Calculations on NaCaPt2P2 (Imm2) with PBEsol with the coupling to phonons yield a Sommerfeld constant γ of 11.80 mJ/(mol K²).
With a learned potential, harmonic, on a structure that the potential relaxed and DFT didn't, we obtain for TaNiH3 (Cmcm) (element: H) a frequency of the softest zone-centre optic mode with a machine-learning interatomic potential (negative when imaginary) of 102 cm⁻¹, a highest Γ-point phonon frequency without LO-TO splitting (machine-learning potential) of 1389 cm⁻¹, a MLIP-predicted frequency of the softest cell-doubling mode (negative for an unstable mode) of 58 cm⁻¹, a frequency of the most unstable phonon mode with a machine-learned interatomic potential (negative, or 0 if all modes are stable) of 0 cm⁻¹, a phonon ω_max (MLIP) of 1427 cm⁻¹ and an average phonon frequency from a machine-learning interatomic potential of 734 cm⁻¹.
Calculations on CaSi2H4I2 (C2/m) with rev-vdW-DF2 yield a magnetization M of 0.0 Bohr magnetons per atom.
With PBEsol, Reuss's bound at 300 K, we obtain for La2Al3Ge4 (Cmce) a Reuss lower bound on the bulk modulus at room temperature from GGA-PBEsol of 73 GPa.
With r²SCAN+rVV10, we obtain for Cs2Ge2Br3Cl3 (P3m1) a volume of 34 Å³/atom.
With HSE06, we obtain for PbO (Pbcm) a high-frequency relative permittivity of 4.93, a lowest zone-centre optical mode frequency of -48 cm⁻¹ and a highest optical phonon frequency for q → 0 including the nonanalytic term of 549 cm⁻¹.
With r²SCAN+rVV10, we obtain for Mg2Pt3ZnSn3 (I-4m2) a width of the spectral range with hyperbolic behavior of 0.00 eV, a chroma of 42, a CIELAB lightness of 90, an a* (+ red, − green) of -6, a color coordinate b* of 41 and a lowest plasma energy ħω_p over all polarisations of 6.44 eV.
With r²SCAN's bands fitted to HSE06's (with spin-orbit coupling), we obtain for CuBe2BS4 (Pmn21) a HSE06+SOC band gap of the bands used of 3.69 eV.
With r²SCAN+rVV10, we obtain for Sr4Nb3O9 (Immm) a theoretical density of 5.56 g/cm3, a ΔE vs. competing phases of 85 meV per atom, a cohesive energy per atom of 6.31 eV/atom and a total DOS at the Fermi energy of 0.28 per eV per atom.
With r2SCAN, we obtain for Ba5O4Te (Immm) a theoretical density of 5.67 g/cm3, a ΔE vs. competing phases of 73 meV per atom and a cohesive energy per atom of 4.95 eV/atom.
Calculations on Lu3Al2F15 (P2/c) with r2SCAN yield a formation energy of -4.1 eV/atom.
Calculations on LiCoO2 (P-3m1) with r²SCAN+U yield a volume of 8 Å³/atom. In the lab, LiCoO2 (R-3m) shows a volume of 8.04 Å³/atom (298 K, diffraction).
With r2SCAN, we obtain for UBe16C9 (R-3m) (wavelength: 633, thickness: 10) (remark: only rough, in a semimetal) an E_p,mid/E_p,max of the three principal plasma energies of 1.
With r²SCAN, of the electrons alone, at long wavelengths, we obtain for Li2HPO4 (P21) a real part of the refractive index of 1.510 and a birefringence of 0.043.
Calculations on ZnSc2Se4 spinel (temperature: 300, grain: 50) with Boltzmann equation in PET-MAD, on a structure that the potential relaxed and DFT didn't yield a ratio of coherences' conductivity κ_C to total lattice thermal conductivity at room temperature (Boltzmann equation, machine-learned force field) of 4 %, a four-phonon scattering fraction for heat-carrying phonons at room temperature (BTE, MLIP) of 6 %, a thermal-conductivity-weighted median phonon mean free path at room temperature from the BTE with a machine-learning interatomic potential of 86.5 nm and an average lattice thermal conductivity at room temperature for a grain size of 50 nm (BTE, machine-learning potential) of 3.11 W/mK.
With derived from perturbation theory for the dielectric response (r²SCAN), we obtain for Au2BrF (Cmm2) an in-plane birefringence Δn of 0.140.
Calculations on AgAlS2 (R3m) with r²SCAN+rVV10 yield a largest principal effective mass of holes of 1.23 m_e, an energy separation between the highest and second-highest valence bands at the VBM k-point of 0.95 eV, a smallest direct gap between the first and second conduction bands near the band edge of 1.59 eV and a minimum VB1–VB2 splitting over states near the VBM of 0.00 eV.
With r2SCAN, we obtain for Ho2MgTiO6 (P21) (remark: 4f levels left out) a computed bandgap of 2.5 eV.
Calculations on titanite-type CaTiGeO5 (P21/c) with HSE06 yield a computed smallest valence-to-conduction band separation at the same k-point of 4.68 eV.
With r²SCAN+rVV10, we obtain for BaGaN (P4/nmm) a magnetization M of 0.0 Bohr magnetons per atom.
Calculations on AcTiSi3 (P63/mmc) with r2SCAN yield a r2SCAN electron-phonon resistivity at room temperature in the lowest-resistivity direction of 26.12 μΩ cm, a ρ_max/ρ_min over crystal directions in r2SCAN of 1.16, a phonon contribution to the resistivity at 77 K (Ziman formula, r2SCAN meta-GGA) of 2.35 μΩ cm, a r2SCAN phonon-limited TCR at room temperature of 0.41 % per K, a τ_Drude (300 K, r2SCAN) of 20.7 fs and a r2SCAN plasma frequency of 2.94 eV.
Calculations on MgZrTa2O8 (C2/c) with PBEsol yield a formation energy of -3.1 eV/atom.
Calculations on AlSnO(BO3) (Pnma) with r²SCAN with independent particles and HSE06's gap yield an IPA optical dielectric constant of 3.96, a V-number of 19.0, a spread in the absorption edge across light polarizations of 0.24 eV, a maximum theoretical power conversion efficiency (PCE) of a solar absorber layer 500 nm thick of 0.1 % and an α at λ = 589 nm of 0.00 per μm.
Calculations on LiZr2S4 (P2/m) with time-dependent LDA yield a TDDFT principal electron energy-loss peak position of 20.0 eV.